DFT results

crystal  space group  system  theory  atomic volume [A^3/atom]  measured
PtS  #131  -  rev-vdW-DF2  19  volume = 18.36 Å³/atom (diffraction)
TiAu4  #87  under biaxial strain of +2.4% in the (110) plane  r2SCAN meta-GGA  17  -
SrZn2P2  #164  -  PET-OMat-S (machine-learned potential)  21  -
YTlSe2  #194  under biaxial strain of -1% in the (0001) plane  r2SCAN meta-GGA  29  -
ordered Hg0.5Zn0.5Se0.5S0.5  #9  under uniaxial strain of -2.4% in the [010] direction  Stillinger-Weber (force field)  24  -
Ga2At3  #141  -  HSE06 hybrid DFT  38  -
Sr2CdO3  #164  -  DFT-LDA  15  -
PtNiGe  #129  -  r2SCAN+rVV10  13  -